- Pb2MnO4 (space group P-421c): vdW-DF2 ΔEf -1.66 eV per atom
- AsClHg₃S₄ (space group P6₃mc), structure from r2SCAN relaxation: QSGW with the vertex theoretical band gap Eg 2.82 eV; vs lab value: optical gap 2.41 eV (taken as an indirect gap, at room temperature, from a Tauc plot of absorption, on a single crystal)
- ilmenite-type cobalt titanate: B3LYP ω_max(Γ) with LO-TO splitting 756 1/cm
- rock-salt rubidium bromide (space group Fm-3m), structure from r2SCAN with the rVV10 vdW correction: r2SCAN+rVV10 with independent particles and r2SCAN+rVV10's gap, at long wavelengths refractive index 1.63, birefringence Δn 0.000; vs lab value: refractive index 1.6 (at 351 nm)
- kagome Bi₅CsTi₃: AM05 orientation-averaged shear modulus G 13.8 GPa, E (polycrystalline average) 34.5 GPa, isotropic Poisson's ratio 0.252, single-crystal elastic constant C11 84.7 GPa, single-crystal elastic constant C12 34.6 GPa, single-crystal elastic constant C13 9.2 GPa
- GdCOB (space group Cm): r²SCAN ΔEf -3.22 eV per atom
- CsCu₂I₃ (space group Cmcm): PBE+D3 theoretical band gap Eg 1.90 eV
- Ba₃Se₇Th (space group Imm2): HSE06 unit-cell edge length a 5.837 Å, unit-cell parameter b 12.537 Å, c 9.582 Å
- BaIn₂La₂Se₇ (space group Pbam): r²SCAN ΔEf -1.71 eV per atom
- shcherbinaite (vanadium pentoxide): PBEsol unit-cell edge length a 3.539 Å, unit-cell parameter b 11.515 Å, c 4.373 Å; vs lab value: a = 11.493, b = 3.562, c = 4.369 Å (powder X-ray diffraction, on the paper's own axes)
- C54 TiSi2 (space group Fddd): r2SCANh unit-cell edge length a 4.773 Å, unit-cell parameter b 8.214 Å, c 8.480 Å; vs lab value: a = 4.8, b = 8.27, c = 8.55 Å (quoted from Rosenkranz and Frommeyer, on the paper's own axes)
- YCrO4 (space group I41/amd): PBE0 theoretical band gap Eg 3.02 eV
- pyrite-type osmium diselenide: r2SCAN, corrected for spin-orbit coupling ΔEf -0.26 eV per atom; vs lab value: formation enthalpy -136 kJ/mol (powder, 298 K, torsion effusion decomposition pressures)
- o-B₃Ni₄: PBE+D3 V/N 8.2 Å^3/atom; vs lab value: volume 8.36 Å³/atom (diffraction)
- BaCoF₄ (space group Cmc2₁): r2SCAN+D3 spin moment at the Co site 2.56 μB; vs lab value: ordered moment 3.4 μB (for Co, 4.7 K)
- AgLaSb₂ (space group P4/nmm): LDA ΔEf -0.78 eV per atom
- double perovskite barium magnesium tungstate (space group Fm-3m): r2SCAN0 (remark: without LO-TO splitting) top zone-centre optical mode 850 1/cm; vs lab value: highest zone-centre phonon 807 cm⁻¹ (300 K, Raman spectroscopy)
- blythite (Mn₅O₁₂Si₃): r2SCAN+D4 net magnetic moment μ 1.15 μB/atom
- FeO₄V₂ (space group Fd-3m): RPBE bulk modulus 169 GPa
- hcp Tb (space group P63/mmc): optB88-vdW bulk modulus 42 GPa; vs lab value: bulk modulus 38.7 GPa (CRC handbook value)
- cobalt monoboride (space group Pnma): r2SCAN+D3 V/N 7.5 Å^3/atom; vs lab value: volume 7.86 Å³/atom (diffraction)
- strontium nitrate (space group Pa-3): vdW-DF3-opt2 V/N 12.8 Å^3/atom; vs lab value: volume 13.09 Å³/atom (diffraction)
- Sc₅Si₃ (space group P6₃/mcm): HSE06+D3 V/N 18.6 Å^3/atom
- Au₂Er (space group I4/mmm): vdW-DF-cx unit-cell edge length a 3.653 Å, c 8.898 Å; vs lab value: a = 3.665, c = 8.932 Å (CaC2 type)